1. zinc(II) oxide (ZnO), uniaxial [0001] strain of +2.4%: Tersoff (force field) (remark: without LO-TO splitting) highest-frequency Γ mode without LO–TO splitting 654 cm^-1; vs experimental value: unstrained ZnO (P63mc): highest zone-centre phonon = 551.7 cm⁻¹ (single crystal, 10 K, inelastic neutron scattering)
2. GaBAs2 [R3m], under biaxial strain of +1% in the (10-10) plane: CHGNet 0.3.0 (machine-learned potential) (remark: without LO-TO splitting) highest-frequency Γ mode without LO–TO splitting 476 cm^-1
3. NaLiTaNbO6 [R3]: MACE-MPA-0 (machine-learned potential) (remark: without LO-TO splitting) highest-frequency Γ mode without LO–TO splitting 896 cm^-1
4. CuPt-ordered In2PAs [R3m], -1% uniaxial strain along [0001]: GFN1-xTB (tight binding) (remark: without LO-TO splitting) highest-frequency Γ mode without LO–TO splitting 328 cm^-1
5. ErP [Fm-3m]: PBEsol (remark: without LO-TO splitting) highest-frequency Γ mode without LO–TO splitting 242 cm^-1
6. ordered Sc0.5Ga0.5N [R-3m], under biaxial strain of +0.5% in the (0001) plane: PBEsol (remark: without LO-TO splitting) highest-frequency Γ mode without LO–TO splitting 632 cm^-1
7. SiS2-type beryllium chloride, under biaxial strain of -1% in the (100) plane: rVV10 (remark: without LO-TO splitting) highest-frequency Γ mode without LO–TO splitting 672 cm^-1
8. zinc blende cadmium(II) sulfide, under biaxial strain of -0.75% in the (111) plane: PBE (remark: without LO-TO splitting) highest-frequency Γ mode without LO–TO splitting 220 cm^-1; vs experimental value: CdS (F-43m): highest zone-centre phonon = 246 cm⁻¹ (film, 4.1 nm, 100 K, in situ resonant Raman)
9. ordered AlSb0.5As0.5 [P3m1]: PBE (remark: without LO-TO splitting) highest-frequency Γ mode without LO–TO splitting 345 cm^-1
10. LaSi2TaO8 [I-4m2]: SevenNet-0 (machine-learned potential) (remark: without LO-TO splitting) highest-frequency Γ mode without LO–TO splitting 1016 cm^-1
11. lanthanum iron sulfide LaFeS3 [Pm-3m]: SevenNet-l3i5 (machine-learned potential) (remark: without LO-TO splitting) highest-frequency Γ mode without LO–TO splitting 273 cm^-1
12. Na2TeO [P31m]: SevenNet-0 (machine-learned potential) (remark: doubtful: it relaxed to a cell whose proportions differ from the given one's by over 8%; without LO-TO splitting) highest-frequency Γ mode without LO–TO splitting 464 cm^-1
13. In2Ga3As2Sb3 [Cm]: PET-OMat-S (machine-learned potential) (remark: without LO-TO splitting) highest-frequency Γ mode without LO–TO splitting 226 cm^-1
14. TaW2Mo3 intermetallic [Pm]: EAM (force field) (remark: without LO-TO splitting) highest-frequency Γ mode without LO–TO splitting 266 cm^-1
15. ZrHf2O6 [C222]: PBE (remark: without LO-TO splitting) highest-frequency Γ mode without LO–TO splitting 947 cm^-1
16. TaC [Fm-3m], on the lattice of PaC: LDA (remark: without LO-TO splitting) highest-frequency Γ mode without LO–TO splitting 84 cm^-1
17. cesium bismuth oxide CsBiO2 [R-3m]: PBE+D3(BJ) (remark: without LO-TO splitting) highest-frequency Γ mode without LO–TO splitting 372 cm^-1
18. CdZnSSe [P3m1]: PBEsol (remark: without LO-TO splitting) highest-frequency Γ mode without LO–TO splitting 298 cm^-1
19. indium gallium aluminum arsenide InGa4AlAs6 [P3m1]: PET-MAD-S 1.6 (machine-learned potential) (remark: without LO-TO splitting) highest-frequency Γ mode without LO–TO splitting 373 cm^-1
20. barium titanium indium silicide BaTiInSi2 [Cmmm]: PET-OMat-S (machine-learned potential) (remark: without LO-TO splitting) highest-frequency Γ mode without LO–TO splitting 427 cm^-1
21. Ga3Al3N4As2 [Cm]: PET-OMat-S (machine-learned potential) (remark: without LO-TO splitting) highest-frequency Γ mode without LO–TO splitting 589 cm^-1
22. Li2TiF6 [P42/mnm], -4.5% biaxial strain in the (001) plane, other dimensions held: PBEsol (remark: without LO-TO splitting) highest-frequency Γ mode without LO–TO splitting 720 cm^-1
23. Ga2Al2P3Sb [Pm]: GFN1-xTB (tight binding) (remark: without LO-TO splitting) highest-frequency Γ mode without LO–TO splitting 397 cm^-1
24. lithium bismuth niobium oxide Li2BiNbO6 [R-3]: PET-OMAD-S (machine-learned potential) (remark: without LO-TO splitting) highest-frequency Γ mode without LO–TO splitting 752 cm^-1
25. barium calcium molybdenum oxide Ba2CaMoO6 [I4/m]: LDA (remark: without LO-TO splitting) highest-frequency Γ mode without LO–TO splitting 806 cm^-1; vs experimental value: Ba2CaMoO6 (Fm-3m): highest zone-centre phonon = 802 cm⁻¹ (powder, Raman)
26. wurtzite AlP [P63mc]: LDA (remark: without LO-TO splitting) highest-frequency Γ mode without LO–TO splitting 440 cm^-1
27. ordered Mg0.5Zn0.5O [P-4m2], sheared by +1.8% between the [110] and [001] axes: PET-OMat-S (machine-learned potential) (remark: without LO-TO splitting) highest-frequency Γ mode without LO–TO splitting 591 cm^-1
28. BaMg2Bi2 [P-3m1], +2.4% uniaxial strain along [0001], other dimensions held: PET-OMat-S (machine-learned potential) (remark: without LO-TO splitting) highest-frequency Γ mode without LO–TO splitting 210 cm^-1
29. lead zinc sulfide PbZn4S5 [I-4m2]: PET-MAD-S 1.6 (machine-learned potential) (remark: without LO-TO splitting) highest-frequency Γ mode without LO–TO splitting 321 cm^-1
30. bismuth niobium telluride BiNbTe4 [P-6m2]: rev-vdW-DF2 (remark: without LO-TO splitting) highest-frequency Γ mode without LO–TO splitting 220 cm^-1
31. scandium gallium aluminum nitride Sc3GaAlN5 [Cm]: PBEsol (remark: without LO-TO splitting) highest-frequency Γ mode without LO–TO splitting 693 cm^-1
32. Sc2YAlN4 [Cm]: PET-OMat-S (machine-learned potential) (remark: without LO-TO splitting) highest-frequency Γ mode without LO–TO splitting 630 cm^-1